First-principles data

With GGA-PBEsol, we obtain for rocksalt NpP an average DOS within approximately ±0.4 eV of the Fermi level of 2.954 states/eV per atom, an electron spin polarization in an energy window around EF of 84.61 % and a largest local magnetic moment (spin contribution) of 3.134 μB. Experimentally, NpP (Fm-3m) has an ordered moment of 2.2 μB (for Np).

Calculations on Zr₆O₃N (#146) with BLYP yield an average DOS within approximately ±0.4 eV of the Fermi level of 0.422 states/eV per atom.

With r²SCAN, we obtain for Cu₂CaAs₂ (#164) an average DOS within approximately ±0.4 eV of the Fermi level of 0.630 states/eV per atom.

Calculations on Sn-site Ga in ordered SnSi₁.₅Ge₁.₅C (#5) (1 in 6) with GGA-PBEsol yield an average DOS within approximately ±0.4 eV of the Fermi level of 0.223 states/eV per atom.

Calculations on Ba2Pd6SnP (R-3m) with HSE (remark: doubtful: the average over energy may be far from the value at the Fermi level itself, and can even change the other way) yield an average DOS within approximately ±0.4 eV of the Fermi level of 0.313 states/eV per atom.

Calculations on Pd substituting for Ag in Ru6IrAg (P4/mmm) (1 in 4) with HSE12 yield an average DOS within approximately ±0.4 eV of the Fermi level of 0.750 states/eV per atom.

Calculations on a neutral Sb-site vacancy in Au₂GeSb (#166) (28-atom cell) with MS-PBEl (remark: doubtful: the cell's symmetry or starting geometry may have kept it from a lower structure) yield an average DOS within approximately ±0.4 eV of the Fermi level of 0.501 states/eV per atom.

With r²SCAN+SOC, we obtain for As-site B in Cu₃AsS₄ (#215) (1 in 4) an average DOS within approximately ±0.4 eV of the Fermi level of 0.447 states/eV per atom.

With optB88-vdW, we obtain for neutral O in an interstitial position in PtCo₃Sc₂ (#166) (24-atom cell) an average DOS within approximately ±0.4 eV of the Fermi level of 0.978 states/eV per atom, an electron spin polarization in an energy window around EF of -26.12 %, a total spin magnetic moment of the cell of 8.271 μB and a largest local magnetic moment (spin contribution) of 0.857 μB.

With r²SCAN+SOC, we obtain for S-site P in WC-type HfS (#187) (1 in 18) an average DOS within approximately ±0.4 eV of the Fermi level of 0.181 states/eV per atom.

With GGA-PBEsol, we obtain for CV2 (P-3m1) an average DOS within approximately ±0.4 eV of the Fermi level of 0.620 states/eV per atom.

With SOGGA, we obtain for Pt₂NiCo₈ (#8) an average DOS within approximately ±0.4 eV of the Fermi level of 1.135 states/eV per atom, an electron spin polarization in an energy window around EF of -64.07 % and a largest local magnetic moment (spin contribution) of 1.754 μB.

Calculations on In substituting for Ga in LaCo3Ga2 (P6/mmm) (1 in 12) with AM05 yield an average DOS within approximately ±0.4 eV of the Fermi level of 1.107 states/eV per atom, an electron spin polarization in an energy window around EF of -39.97 %, a total spin magnetic moment of the cell of 8.792 μB and a largest local magnetic moment (spin contribution) of 1.014 μB.

With GGA-PBEsol, we obtain for Hf-site Zr in ordered Hf₂Ge₀.₅Si₀.₅ (#124) (1 in 16) an average DOS within approximately ±0.4 eV of the Fermi level of 0.467 states/eV per atom.

With GGA-PBEsol, we obtain for a neutral Si vacancy in CaNi3Si2 (P6/mmm) (36-atom cell) an average DOS within approximately ±0.4 eV of the Fermi level of 0.534 states/eV per atom.

With GGA-PBEsol, we obtain for Fe6AlGe (P-6m2) an average DOS within approximately ±0.4 eV of the Fermi level of 0.851 states/eV per atom, an electron spin polarization in an energy window around EF of -14.89 % and a largest local magnetic moment (spin contribution) of 2.134 μB.